Compound & Space group & Theory & V/N [Å³ per atom] & experimental value \\
\hline
HfPd8Al2 & #71 & MACE-MPA-0 (machine-learned potential) & 15.9 & - \\
Co5Se8 & F-43m & r2SCAN & 18.2 & - \\
Pb8Bi4I3Br & #166 & PBEsol & 35.3 & - \\
TiRhAs & #216 & LDA & 16.2 & TiRhAs (Pnma): volume 14.88 Å³/atom (diffraction) \\
ZrAuCu3Ni & #160 & r2SCAN & 13.6 & - \\
VW & P4/nmm & r2SCAN & 14.5 & - \\
Nb3Ti3Ge2Si & #189 & PET-MAD-S 1.6 (machine-learned potential) & 16.3 & - \\
FePd4Co3Pt & #8 & MACE-MPA-0 (machine-learned potential) & 13.9 & - \\
ScTaCo2Bi2 & Pmn21 & HSE06 & 18.6 & - \\
ZrNi2Si2 & #139 & PBEsol & 13.4 & volume 13.61 Å³/atom (diffraction) \\
Ca2LaYAg2Te6 & #12 & MACE-MPA-0 (machine-learned potential) & 30.9 & - \\
HfTiNbN3 & P3m1 & r2SCAN & 10.6 & - \\